{"compound": "monoclinic lithium metaborate", "system": "P = 6 GPa", "expt.": "LiBO2 (P21/c) at ambient pressure: volume 9.26 Å³/atom (diffraction)", "method": "DFT-PBEsol", "cell volume per atom [Å³/atom]": 8}
{"compound": "In₂GaAlN₄", "space_group": "#6", "system": "+1% [010] uniaxial strain", "method": "DFT-r2SCAN", "maximum first-shell Al–neighbour separation r_max [Å]": 1.992, "average Poisson strain [%]": -0.272}
{"compound": "A15 Mo₃Ga", "space_group": "#223", "expt.": "volume 15.06 Å³/atom (30 K, diffraction)", "method": "SevenNet-l3i5 (machine-learned potential)", "cell volume per atom [Å³/atom]": 15}
{"compound": "NbW2MoSe8", "space_group": "Pmm2", "system": "+1% uniaxial strain along [001]", "method": "rev-vdW-DF2", "maximum first-shell Se–neighbour separation r_max [Å]": 2.605, "average Poisson strain [%]": -0.225}